Calculated properties

formula, symmetry, measured, theory, volume [Å³ per atom]
Br8 H2 Mo1, C2/m, -, r2SCAN+rVV10, 26.4
Ag1 Al3 Y3, C2/m, -, DFT (r2SCAN), 23.8
Fe1 Se3 Tl1 U1, Cmcm, -, r2SCAN+rVV10, 26.2
Ca2 Se4 Si1, Ama2, -, r2SCAN+rVV10, 25.6
RbCdFeCl5, C2/c, -, r2SCAN+U+rVV10, 27.7
K2MgWO2(PO4)2, P41212, "K2MgWO2(PO4)2 (P1): volume = 14.05 Å³/atom (293 K, diffraction)", DFT (r2SCAN), 14.2
Gd1 O4 Ru1, P-1, -, DFT (r2SCAN), 12.3
Pd1 Si2, Cmce, -, DFT (r2SCAN), 15.4
Na2 Np1 Te3, C2/m, -, r2SCAN+rVV10, 31.8
Cu3 Pt5, Cmmm, -, DFT (r2SCAN), 14.0
Ba1 Co1 O8 P2, R-3, -, r2SCAN+U, 12.1
Sc3 Ti2 Zn3, Immm, -, DFT (r2SCAN), 18.3